V<sub>2</sub>MoTe<sub>6</sub> (space group C2/m, monoclinic)
functional: r2SCAN+rVV10
volume dependence of the magnetic moment, ∂ln m/∂ln V: 1.09
modulus of hydrostatic compression: 31.5 GPa

TiV<sub>2</sub>Te<sub>6</sub> (space group P-1, triclinic)
functional: r2SCAN+rVV10
volume dependence of the magnetic moment, ∂ln m/∂ln V: 0.34
modulus of hydrostatic compression: 27.7 GPa

MnFe<sub>14</sub>Co (space group Cmmm, orthorhombic)
functional: DFT-r2SCAN
volume dependence of the magnetic moment, ∂ln m/∂ln V: 0.38
modulus of hydrostatic compression: 185 GPa

TaVRh2 (space group P4/mmm)
functional: DFT-r2SCAN
volume dependence of the magnetic moment, ∂ln m/∂ln V: 2.39
modulus of hydrostatic compression: 231 GPa

Ti4InC (space group Cmcm)
functional: DFT-r2SCAN
volume dependence of the magnetic moment, ∂ln m/∂ln V: 2.36
modulus of hydrostatic compression: 130 GPa

β-NiZn (space group Pm-3m, cubic)
functional: DFT-r2SCAN
volume dependence of the magnetic moment, ∂ln m/∂ln V: 2.46
modulus of hydrostatic compression: 169 GPa

TiMn4Al3 (space group P4/mmm)
functional: DFT-r2SCAN
volume dependence of the magnetic moment, ∂ln m/∂ln V: 1.09
modulus of hydrostatic compression: 90.5 GPa

Ti<sub>4</sub>Rh<sub>3</sub>Cu<sub>4</sub> (space group Immm, orthorhombic)
functional: DFT-r2SCAN
volume dependence of the magnetic moment, ∂ln m/∂ln V: 2.88
modulus of hydrostatic compression: 181 GPa

MnAuAsO (space group P4/nmm)
functional: DFT-r2SCAN
volume dependence of the magnetic moment, ∂ln m/∂ln V: 0.30
modulus of hydrostatic compression: 63.5 GPa

Co<sub>2</sub>AlGe (space group P4/mmm, tetragonal)
functional: DFT-r2SCAN
volume dependence of the magnetic moment, ∂ln m/∂ln V: 1.09
modulus of hydrostatic compression: 194 GPa

AgCoIrO<sub>6</sub> (space group P-31c, trigonal)
functional: r2SCAN+U
volume dependence of the magnetic moment, ∂ln m/∂ln V: 0.16
modulus of hydrostatic compression: 98.6 GPa

CrPt6Cu5 (space group Immm)
functional: DFT-r2SCAN
volume dependence of the magnetic moment, ∂ln m/∂ln V: 1.04
modulus of hydrostatic compression: 211 GPa

ZrMn2Ga5 (space group I4/mmm)
functional: DFT-r2SCAN
volume dependence of the magnetic moment, ∂ln m/∂ln V: 1.10
modulus of hydrostatic compression: 97.7 GPa

VSb<sub>2</sub> (space group C2/m, monoclinic)
functional: DFT-r2SCAN
volume dependence of the magnetic moment, ∂ln m/∂ln V: 12.2
modulus of hydrostatic compression: 79.3 GPa

Ce2CoSi3 (space group P6/mmm)
functional: DFT-r2SCAN
volume dependence of the magnetic moment, ∂ln m/∂ln V: 3.43
modulus of hydrostatic compression: 85.2 GPa

Ag<sub>3</sub>CrF<sub>6</sub> (space group R-3c, rhombohedral)
functional: r2SCAN+U
volume dependence of the magnetic moment, ∂ln m/∂ln V: 0.01
modulus of hydrostatic compression: 32.4 GPa

Ba<sub>2</sub>Sr<sub>3</sub>Zn<sub>7</sub> (space group P-62m, hexagonal)
functional: DFT-r2SCAN
volume dependence of the magnetic moment, ∂ln m/∂ln V: 2.55
modulus of hydrostatic compression: 28.1 GPa

La<sub>2</sub>Co<sub>2</sub>Al (space group C2/c, monoclinic)
functional: DFT-r2SCAN
volume dependence of the magnetic moment, ∂ln m/∂ln V: 4.64
modulus of hydrostatic compression: 58.7 GPa

Cs<sub>3</sub>Mo<sub>6</sub>O<sub>2</sub>(PO<sub>4</sub>)<sub>2</sub>(P<sub>2</sub>O<sub>7</sub>)<sub>4</sub> (space group P-1, triclinic)
functional: r2SCAN+U
volume dependence of the magnetic moment, ∂ln m/∂ln V: 0.08
modulus of hydrostatic compression: 42.5 GPa

Ti<sub>4</sub>Zn<sub>5</sub>Ga (space group C2/m, monoclinic)
functional: DFT-r2SCAN
volume dependence of the magnetic moment, ∂ln m/∂ln V: 1.21
modulus of hydrostatic compression: 112 GPa

VO<sub>2</sub> (space group C2/c, monoclinic)
functional: r2SCAN+U
volume dependence of the magnetic moment, ∂ln m/∂ln V: 0.43
modulus of hydrostatic compression: 117 GPa
experimental value: VO2 (monoclinic M1, P21/c): bulk modulus 194 GPa (single crystal, 300 K, single-crystal XRD equation of state)

Hf<sub>2</sub>FeGa (space group P4/mmm, tetragonal)
functional: DFT-r2SCAN
volume dependence of the magnetic moment, ∂ln m/∂ln V: 1.57
modulus of hydrostatic compression: 134 GPa

La<sub>3</sub>Zn<sub>4</sub>Al<sub>2</sub> (space group C2/m, monoclinic)
functional: DFT-r2SCAN
volume dependence of the magnetic moment, ∂ln m/∂ln V: 0.68
modulus of hydrostatic compression: 58.1 GPa

KCa2Fe4As4F2 (space group I4/mmm)
functional: DFT-r2SCAN
volume dependence of the magnetic moment, ∂ln m/∂ln V: 0.45
modulus of hydrostatic compression: 50.4 GPa